First-principles data

GaIrTiZn (space group F-43m, no. 216) / HSE06 / calculated Eg^dir: 1.133 eV
Sc6AlN7 (space group Immm), +1.6% biaxial strain in the (001) plane / r²SCAN+rVV10 / calculated Eg^dir: 0.875 eV
Al4BSb5 (space group Imm2, no. 44) / r²SCAN+rVV10 / calculated Eg^dir: 0.653 eV
SOD-MgO / HSE06 / calculated Eg^dir: 4.471 eV [experiment: MgO (Fm-3m): band gap 7.7 eV (approximate)]
CsCuTe (space group P63/mmc) / HSE03 / calculated Eg^dir: 1.304 eV
CaSr2BaSe4 (space group Cmmm, no. 65), (010) in-plane biaxial strain of +0.75% / r2SCAN / calculated Eg^dir: 2.499 eV
GaIn2Sc3N6 (space group P3m1, no. 156), strained +2.25% in shear between [1-100] and [0001] / evGW@r²SCAN / calculated Eg^dir: 2.329 eV
TaScBa2O6 (space group I4/mmm, no. 139), in the unit cell of Ba2YTaO6 / evGW0@r²SCAN / calculated Eg^dir: 5.010 eV [experiment: unstrained TaScBa2O6 (Fm-3m): band gap 4.66 eV (powder, diffuse reflectance)]
LiSi2P3 (space group Imm2, no. 44), strained +0.75% in shear between [001] and [100] / HSE06 / calculated Eg^dir: 0.768 eV / energy difference ΔE with respect to the unstrained lattice: 0.175 meV per atom / shear stress: 0.361 GPa
AlBN2 (space group P-4m2, no. 115), pressure: 5 GPa / DD-RSH-CAM / calculated Eg^dir: 5.270 eV
Sc3AsSe3Te3 (space group R3m) / HSE06+D3(BJ) / calculated Eg^dir: 1.321 eV
AgAl2S3I (space group Cm), on the lattice of AgGa2S3I / r²SCAN+SOC / calculated Eg^dir: 2.381 eV
SrC2 (space group P42/mnm, no. 136) / r²SCAN+rVV10 / calculated Eg^dir: 2.840 eV
BaLi2Se2 (space group I4/mmm, no. 139) / DD-r²SCANH / calculated Eg^dir: 3.080 eV
γ-KNO3, (10-10) in-plane biaxial strain of -0.5% / WC / calculated Eg^dir: 3.047 eV
SnCdCs2I6 (space group Fm-3m, no. 225) / r²SCANh / calculated Eg^dir: 2.103 eV
Zn5HgTe6 (space group C222, no. 21) / r²SCANh / calculated Eg^dir: 1.796 eV
cubic antiperovskite SnCa3O, +1.5% (111) biaxial strain, out-of-plane dimension fixed / B1WC / calculated Eg^dir: 0.623 eV / energy difference ΔE with respect to the unstrained lattice: 4.194 meV per atom / half-trace of the in-plane stress tensor (compression negative): 2.270 GPa
GaS (space group R-3m, no. 166), -3% [11-20] uniaxial strain / mBEEF / calculated Eg^dir: 2.491 eV [experiment: GaS (3-layer polytype, R-3m): band gap 2.55 eV (film, room-temperature photoluminescence)]
Ba2GeI6 (space group R-3m, no. 166) / LDA / calculated Eg^dir: 1.575 eV
NaICl2 (space group P63/mmc) / PBEsol / calculated Eg^dir: 1.312 eV
Ca2SSe (space group P4/mmm) / BLYP+D3(BJ) / calculated Eg^dir: 2.374 eV
LuAg2GaS4 (space group I-4) / HSE12s / calculated Eg^dir: 2.983 eV / harmonic mean of the directional hole effective masses: 2.127 m₀ / polycrystalline shear modulus in the Voigt-Reuss-Hill approximation: 14.57 GPa / Young's modulus (Voigt–Reuss–Hill average): 40.28 GPa / second-order elastic constant C11: 67.31 GPa / second-order elastic constant C12: 48.57 GPa
CdBeSe2 (space group Cm, no. 8) / HSE12 / calculated Eg^dir: 2.772 eV
Ca4N2ClI (space group P-6m2, no. 187), pressure: 2 GPa / HSE06 / calculated Eg^dir: 3.612 eV
HgLi2SiSe2Te2 (space group Fmm2, no. 42), strained +1.2% in shear between [010] and [100] / optB88-vdW / calculated Eg^dir: 0.501 eV
Al2NaS3I (space group Cm, no. 8), (001) in-plane biaxial strain of -0.75% / HSE06 / calculated Eg^dir: 3.500 eV
Sn2Ge2STe2Se (space group Pm, no. 6) / HSE06 / calculated Eg^dir: 1.011 eV
Na3TeF (space group Pm-3m, no. 221) / GW (G0W0 from LDA) / calculated Eg^dir: 4.097 eV
Cs2NaInH6 (space group Fm-3m), at 3 GPa / r²SCAN+D3(BJ)-ATM / calculated Eg^dir: 2.449 eV
In7P2As3Sb2 (space group R3m) / HISS / calculated Eg^dir: 0.227 eV
CuBC4N4 (space group P-43m, no. 215), -4.5% [001] uniaxial strain / HSEsol / calculated Eg^dir: 4.951 eV / energy difference ΔE with respect to the unstrained lattice: 1.412 meV per atom / longitudinal stress in uniaxial tension (+) or compression (−): -0.609 GPa